* ScGe₂BiTe₅ (space group P3m1): rev-vdW-DF2 average volume per atom 30 Å³/atom
* Hf2ZrO (space group Cc), -0.5% biaxial strain in the (001) plane: MACE-MPA-0 (machine-learned potential) average volume per atom 17 Å³/atom
* YNi (space group P63/mmc): HSE06 average volume per atom 21 Å³/atom [experiment: YNi (Pnma): volume 20.34 Å³/atom (diffraction)]
* Mo4AgGeC2 (space group P-6m2): HSE06 average volume per atom 13 Å³/atom
* Hf2TlC (space group P63/mmc), -3% uniaxial strain along [0001]: r²SCAN average volume per atom 17 Å³/atom
* Al₅CuPtCo (space group P4mm): PBEsol average volume per atom 14 Å³/atom
* VHf₂TiO₈ (space group C222): r²SCAN average volume per atom 13 Å³/atom
* GaAlAu₂Se₄ (space group I-4): rSCAN average volume per atom 24 Å³/atom
* Ir₂FeMo (space group P4/mmm), uniaxial [001] strain of -1.2%: MACE-MPA-0 (machine-learned potential) average volume per atom 14 Å³/atom
* 3R-TaS2 (space group R3m), +0.5% biaxial strain in the (0001) plane: rev-vdW-DF2 average volume per atom 19 Å³/atom [experiment: unstrained TaS2 (Fmm2): volume 35.06 Å³/atom (diffraction)]
* AlAuPd₂ (space group P4/mmm): r²SCAN average volume per atom 15 Å³/atom
* spinel CdIn₂S₄: LDA average volume per atom 22 Å³/atom [experiment: volume 22.48 Å³/atom (diffraction)]
* W₃Se₄STe (space group Cm): PET-MAD-S 1.6+D3(BJ) (machine-learned potential) average volume per atom 21 Å³/atom
* γ-Si3N4 (space group Fd-3m), -0.8% uniaxial strain along [110]: PET-OMAD-S (machine-learned potential) average volume per atom 8 Å³/atom [experiment: unstrained Si3N4 (P63/m): volume 10.42 Å³/atom (diffraction)]
* Ni₂Ru₃Si₅ (space group R-3m): PBEsol average volume per atom 12 Å³/atom
* Sn₃GaIn₂Ag₂ (space group C222), -1% (100) biaxial strain: PET-OMat-S (machine-learned potential) (remark: doubtful: it relaxed to a cell whose proportions differ from the given one's by over 8%) average volume per atom 24 Å³/atom
* Sc4CoAu2Ga (space group R-3m): MACE-MPA-0 (machine-learned potential) average volume per atom 18 Å³/atom
* CuCsC₂ (space group P4/mmm): r²SCAN average volume per atom 28 Å³/atom
* Ti₂ScN₃ (space group P-3m1): HSE06 average volume per atom 10 Å³/atom
* AuAlGeSe4 (space group I-4): MS2 average volume per atom 25 Å³/atom
* Cu7Cd (space group Fm-3m), at 5 GPa: OFR2 average volume per atom 12 Å³/atom
* Al₈PAs₅Sb₂ (space group R3m), -1% (11-20) biaxial strain: HSE06 average volume per atom 24 Å³/atom
* BaIrGa6 (space group P4/mmm): r²SCAN average volume per atom 20 Å³/atom
* In₆TeSe₂S₃ (space group P3m1): r2SCAN+D3(BJ) average volume per atom 29 Å³/atom